DFT (r2SCAN) predicts that NiRhF6 (space group R-3) has an average volume per atom of 11.8 Å3/atom.
DFT (r2SCAN) gives YbMnB4 (space group P4/mmm) an average volume per atom of 10.5 Å3/atom.
r2SCAN+rVV10 predicts that MnThSe3 (space group Cmcm) has an average volume per atom of 23.8 Å3/atom. When MnThSe3 (Cmcm) is measured, the volume is 23.95 Å³/atom (diffraction).
DFT (r2SCAN) predicts that α-quartz silicon(IV) oxide has an average volume per atom of 12.6 Å3/atom. Measurements on it find a volume of 12.55 Å³/atom (diffraction).